Simulation summary

C6H8FNO2 (space group P4_1); HSE06+D3; lattice constant a 6.550 Å; lattice parameter c 13.94 Å; volumetric mass density 1.612 g/cc; mean NN distance 1.133 Å [observed: a = 6.596, c = 13.975 Å (150 K, diffraction)]
TaW3 (space group Immm), -3% biaxial strain in the (100) plane; r²SCAN; lattice constant a 3.282 Å; unit-cell parameter b 4.384 Å; lattice parameter c 8.794 Å; volumetric mass density 19.23 g/cc; mean NN distance 2.727 Å; shortest W–X distance (X in the first shell) 2.723 Å
Mn2O3 (space group R-3), -2% biaxial strain in the (0001) plane; r²SCAN; lattice constant a 10.16 Å; lattice parameter c 26.01 Å; volumetric mass density 5.413 g/cc; mean NN distance 1.935 Å; shortest Mn–X distance (X in the first shell) 1.885 Å; longest Mn–neighbour distance in the first coordination sphere 2.647 Å [observed: unstrained Mn2O3 (R-3): a = 10.304, c = 25.769 Å (diffraction); unstrained Mn2O3 (bixbyite, Tl2O3 type, Ia-3): density 5.032 g/cm³ (298 K, X-ray density)]
RbYO2 (space group R-3m); PBEsol; lattice constant a 3.462 Å; lattice parameter c 19.34 Å; volumetric mass density 5.121 g/cc; mean NN distance 2.447 Å; shortest O–X distance (X in the first shell) 2.299 Å; longest O–neighbour distance in the first coordination sphere 2.299 Å [observed: a = 3.48, c = 19.5 Å (α-NaFeO2 type)]